DFT results

## Mg5Cd24SnSe30 (C2)
HSEsol results
volume: 27.8 Å³/atom

## Zn₂V₂O₇ (P1̄), spin polarisation off
r2SCAN+rVV10 results
volume: 12.2 Å³/atom
observed: Zn2V2O7 (C2/m): volume 12.71 Å³/atom (diffraction)